First-principles data

| Compound | Space group | Case | Functional | Calculated VBM–CBM gap [eV] | measured |
|---|---|---|---|---|---|
| W5Ti3 | R32 | - | AM05 | 0.00 | - |
| MgBe2N2 | P-3m1 | at a pressure of 3 GPa | GW (G0W0@PBEsol) | 5.70 | - |
| Mo | Im-3m | +1% [111] uniaxial strain | GGA-PBE | 0.00 | unstrained Mo (Im-3m): band gap 0 eV (a metal, no gap) |
| BN | Fmm2 | (010) biaxial strain, ε = -0.5% | HSE06 | 4.70 | unstrained BN (hexagonal, P63/mmc): band gap 6.4 eV (approximate) |
| PtAu | R-3m | - | GGA-PBEsol | 0.00 | Au0.5Pt0.5 (alloy): band gap 0 eV (metallic, no gap) |
| 3C-SiC | F-43m | -1.6% [110] uniaxial strain | PBE0 | 3.02 | unstrained SiC (3C, F-43m): band gap 2.3 eV (indirect) |
| B1 NaBr | - | - | GW (G0W0@PBE) | 6.76 | band gap 7.7 eV (single crystal) |
| YAlN2 | P3m1 | -1.5% biaxial strain in the (0001) plane | GW (G0W0@PBE) | 2.67 | - |
| beta-cristobalite SiO2 | I-42d | (001) biaxial strain, ε = -1.5% | HSE06@PBE | 7.81 | unstrained SiO2 (phase not stated): band gap 9.0 eV (indirect) |
| zinc-blende ZnSe | - | +1% [001] uniaxial strain | WC | 1.16 | unstrained ZnSe (cubic, F-43m): band gap 2.67 eV (300 K) |
| GaBP2 | P-4m2 | at a pressure of 3 GPa | GGA-PBEsol | 0.16 | - |
| hexagonal NbB2 | - | at a pressure of 2 GPa | rev-vdW-DF2 | 0.00 | NbB2 (P6/mmm) at ambient pressure: band gap 0 eV (a metal, no gap) |
| TiFe | Pm-3m | on the lattice of TiRe | GGA-PBEsol | 0.00 | unstrained TiFe (CsCl type, Pm-3m): band gap 0 eV (a metal, no gap) |
| zinc-blende GaAs | - | at a pressure of 3 GPa | HSE06 | 1.75 | GaAs (F-43m) at ambient pressure: band gap 1.43 eV (bulk) |
| B1 LiF | - | +2% [001] uniaxial strain | GW (G0W0@PBEsol) | 13.41 | unstrained LiF (Fm-3m): band gap 13.7 eV (single crystal, direct) |
| rock-salt CaO | Fm-3m | - | HSE06@PBE | 5.61 | band gap 6.9 eV (rocksalt) |
| Al2PAs | P-4m2 | +4.5% biaxial strain in the (001) plane, other dimensions held | HSEsol | 1.94 | - |
| rock-salt TiC | Fm-3m | -1.5% uniaxial strain along [111] | PW91 | 0.00 | - |
| B2 HfOs | - | - | revTPSS | 0.00 | - |
| Li3Sb | Fm-3m | -0.8% [110] uniaxial strain | HSE06@PBE | 1.18 | unstrained Li3Sb (β, Fm-3m): band gap 1.25 eV |
| c-BAs | - | (001) biaxial strain, ε = +1.5% | GGA-PBE | 0.94 | unstrained BAs (cubic, F-43m): band gap 1.81 eV |
| B2AsSb | P-4m2 | +2% biaxial strain in the (100) plane | rev-vdW-DF2 | 0.69 | - |
| ScAlN2 | P4/nmm | +2.4% biaxial strain parallel to (001), zero out-of-plane strain | r²SCAN | 0.70 | - |
| C54 TiSi2 | - | -1.5% [010] uniaxial strain | r²SCAN | 0.00 | unstrained TiSi2 (Fddd): band gap 0 eV (a metal, no gap) |
| cubic Mg2Si | - | - | HSE03 | 0.45 | band gap 0.77 eV (antifluorite, 0 K, indirect) |
| antifluorite Na2Se | Fm-3m | - | PBE0@PBE | 3.65 | - |
| Cs2TeI6 | Fm-3m | at 1.5 GPa | LDA | 0.67 | Cs2TeI6 (Fm-3m) at ambient pressure: optical gap 1.5 eV (powder, 300 K, UV-visible absorption onset) |
| SnSb | I4mm | - | LDA | 0.00 | SnSb (alloy, R-3m): band gap 0 eV (metallic, no gap) |
| MgZnSSe | P3m1 | at a pressure of 3 GPa | HSE06@PBE | 2.88 | - |
| LiNbO2 | P63/mmc | (0001) biaxial strain, ε = +1.5% | HSE06@PBE | 2.33 | - |
| CaMg2Bi2 | P-3m1 | at 4 GPa | GW (G0W0@PBEsol) | 1.09 | - |
| GaAlN2 | P3m1 | -2.4% biaxial strain in the (0001) plane | optB88-vdW | 2.76 | - |